Simulation summary

| formula | space group | theory | remark | net spin moment [μB/atom] | experiment |
|---|---|---|---|---|---|
| hexagonal FeGe | P6/mmm | revPBE+D3 | in its own antiferromagnetic order | 0.0 | FeGe (cubic B20, P213): saturation moment per atom 0.5 μB |
| α-MnMoO<sub>4</sub> | - | revPBE | in its own antiferromagnetic order | 0.0 | - |